DFT results

## Sc2RuNi [#225]
PBEsol results
compression modulus: 140 GPa

## Na2HgO2 [#139], -0.5% axial strain in the [100] direction
PBEsol results
cell volume per atom: 15.4 Å³ per atom
lab value: unstrained Na2HgO2 (I4/mmm): volume 15.49 Å³/atom (diffraction)

## MgCd3Te4 [#156], +1% axial strain in the [1-100] direction
r2SCAN results
strain energy E_s: 0.417 meV/atom
uniaxial stress (tension positive): 0.385 GPa

## Cs5HBr2F2 [#12]
SevenNet-l3i5 (machine-learned potential) results
compression modulus: 12 GPa

## Pd5SnGe [#123]
LDA results
remark: doubtful: it includes the strain energy of another functional's geometry
E_f: -0.49 eV atom⁻¹

## YGaOSe2 [P4/nmm]
r2SCAN results
cell volume per atom: 19.5 Å³ per atom

## B2 ScRu [#221]
optB88-vdW results
DOS within ~0.4 eV of E_F: 0.865 states/eV per atom

## MgAuZn [#74]
SCAN+rVV10 results
theoretical band-gap energy: 0.00 eV

## RbK5P2 [#156]
PET-OMat-S (machine-learned potential) results
remark: without LO-TO splitting
top zone-centre optical mode: 157 cm-1

## monocalcium aluminate (CaAl2O4) [#182]
r2SCAN results
minimum optical phonon frequency ω_min at the Γ point (imaginary modes negative): -174.7 cm-1

## Ba2Mg3Ag [#166]
PBEsol results
cell volume per atom: 30.1 Å³ per atom

## Au3BiSe4 [C2/m]
OFR2 results
E_f: -0.12 eV atom⁻¹